Calculated properties

rhombohedral AlAg(101̄1) slab (R3̄m), 5.1 Å film | PBE | calculated bandgap energy 0.00 eV
baddeleyite-type TiO2 (P21/c), (001) surface, 7.5 Å film | r²SCAN | ionization energy 8.04 eV [experiment: TiO2 (P42/mnm): ionisation energy 7.36 eV (single crystal, (001) face, photoelectron spectroscopy)]
InGaTe2 (R-3m), (11-20) surface, 8.6 Å film | r²SCAN (remark: doubtful: it includes the strain energy of another functional's geometry) | surface energy per unit area 0.26 J/m^2
monoclinic GaInP₂ (Cm) | PBE | calculated bandgap energy 1.06 eV [experiment: GaInP2 (phase not stated): band gap 1.8 eV]
TiSn2S6 (C2/m), sheet, 2 layers | PBE+D3(BJ) | cleaving energy 0.36 J/m^2
orthorhombic Cu₂MgO₃(100) slab (Pmmn), 4.1 Å film | PBE (remark: doubtful) | total magnetic moment per atom 0.27 μB per atom
Sc3AlN4 (R-3m) | LDA | calculated bandgap energy 0.15 eV
tetragonal Cd₅Se₄Te (I4̄m2) | PBE | unit-cell edge length a 4.452 Å | c-axis lattice parameter 31.31 Å | crystal density 5.380 g/cc | mean nearest-neighbour distance 2.709 Å | minimum interatomic distance 2.694 Å
hexagonal AlGaIn₂O₆ (P6̄m2), neutral O monovacancy (V_{O}) (next to 1 Al), 30-atom cell, from the pure elements | PBE (remark: doubtful: it includes the strain energy of another functional's geometry) | E_f 4.33 eV
monoclinic TiHfO₄ (P2₁) | SevenNet-l3i5+D3(BJ) (machine-learned potential) | volume 10.2 A^3/atom
trigonal CdMg₂O₃(101̄0) slab (P3̄m1), 5.4 Å film | PBE+D3 (remark: doubtful: it includes the strain energy of another functional's geometry) | surface energy per unit area 2.37 J/m^2
monoclinic Bi₂Hg₃S₂Cl₈ (C2/m) | SevenNet-l3i5+D3(BJ) (machine-learned potential) | volume 26.7 A^3/atom [experiment: volume 26.40 Å³/atom (293 K, diffraction)]
hexagonal CuSe(101̄0) slab (P6₃/mmc), 10.1 Å film | PBE | mean nearest-neighbour distance 2.552 Å | extent of the slab's atomic coordinates along the surface normal 8.976 Å | minimum interatomic distance 2.527 Å
tetragonal Mg₅S₄Te (I4̄m2) | SevenNet-l3i5+D3(BJ) (machine-learned potential) | volume 24.1 A^3/atom
cubic WNa₇ (Pm3̄) | PET-OMAD-S (machine-learned potential) | volume 27.9 A^3/atom
monoclinic MoW₂S₃Se₃ (Cm), ultrathin sheet, 2 layers | PET-OMat-S+D3(BJ) (machine-learned potential) | cleaving energy 0.54 J/m^2